First-principles data

Calculations on Hf3BN2 (Immm) (-0.75% biaxial strain parallel to (001)) with GGA-PBEsol (remark: without LO-TO splitting) yield a highest zone-center phonon of 674 cm-1.
Experimentally, SiO2 (P42/mnm) has a highest zone-centre phonon of 967 cm⁻¹ (rutile (stishovite), Raman scattering). Calculations on stishovite (SiO2) (P42/mnm) with GGA-PBEsol (remark: without LO-TO splitting) yield a highest zone-center phonon of 925 cm-1.
Calculations on Hf4RhZn (P4/mmm) (+3% biaxial strain parallel to (001)) with r²SCAN (remark: without LO-TO splitting) yield a highest zone-center phonon of 173 cm-1.
Calculations on Ta3TiRh2 (P4mm) with HSE (remark: without LO-TO splitting) yield a highest zone-center phonon of 272 cm-1.
Calculations on Li2HfCl6 (R-3) with DFT-LDA (remark: without LO-TO splitting) yield a highest zone-center phonon of 342 cm-1.
When Si0.5Ge0.5 (diamond-type random alloy, Fd-3m) is measured, the highest zone-centre phonon is 490 cm⁻¹ (film, 300 K, Raman scattering). Calculations on 2H-SiGe (at p = 2 GPa) with PET-MAD-S 1.6 (machine-learned potential) (remark: without LO-TO splitting) yield a highest zone-center phonon of 425 cm-1.
Calculations on CaZnO2 (P-4m2) with DFT-LDA (remark: without LO-TO splitting) yield a highest zone-center phonon of 515 cm-1.
With PET-OMat-S (machine-learned potential), we obtain for HfAu4 (I4/m) (+1% uniaxial strain along [001], other dimensions held) (remark: without LO-TO splitting) a highest zone-center phonon of 127 cm-1.
With SevenNet-l3i5 (machine-learned potential), we obtain for Sn7C (Pmm2) ([001] axis strained uniaxially by +1.5%) (remark: without LO-TO splitting) a highest zone-center phonon of 409 cm-1.
With HSE, we obtain for NaMnCl3 (R-3) (remark: without LO-TO splitting) a highest zone-center phonon of 236 cm-1.
With r²SCAN, we obtain for LaAlSeS (Pm) (remark: without LO-TO splitting) a highest zone-center phonon of 327 cm-1.
With r²SCAN, we obtain for 2H-BaNiO3 (P6_3/mmc) (+0.75% biaxial strain parallel to (10-10)) (remark: without LO-TO splitting) a highest zone-center phonon of 640 cm-1.
With MACE-MPA-0 (machine-learned potential), we obtain for W4TiN5 (P-6m2) (remark: without LO-TO splitting) a highest zone-center phonon of 559 cm-1.
Calculations on KNa2Au3SbAs (R3m) with r²SCAN (remark: without LO-TO splitting) yield a highest zone-center phonon of 222 cm-1.
Calculations on LaLuCN2O2 (P3m1) with GGA-PBEsol (remark: without LO-TO splitting) yield a highest zone-center phonon of 2113 cm-1.
Calculations on Ir3Mg (Cmmm) with PET-MAD-S 1.6 (machine-learned potential) (remark: without LO-TO splitting) yield a highest zone-center phonon of 305 cm-1.